Simulation summary

- rhombohedral Sc2In2GaN5 (R3m), +1% [0001] uniaxial strain: PET-OMat-S (machine-learned potential) strain energy per atom 1.170 meV atom⁻¹, uniaxial stress σ (positive in tension) 3.241 GPa
- CuAu-ordered GaP0.5As0.5, (100) in-plane biaxial strain of +1%: PBE (remark: doubtful) static dielectric constant 16.0
- orthorhombic Pd2Si (Pnma): PBE average volume per atom 14.6 Å³ per atom [expt.: Pd2Si (P-62m): volume 13.94 Å³/atom (diffraction)]
- cubic BaTiO3, (001) in-plane biaxial strain of +1%: PBE strain energy per atom 2.309 meV atom⁻¹, mean biaxial stress (tension positive) 2.948 GPa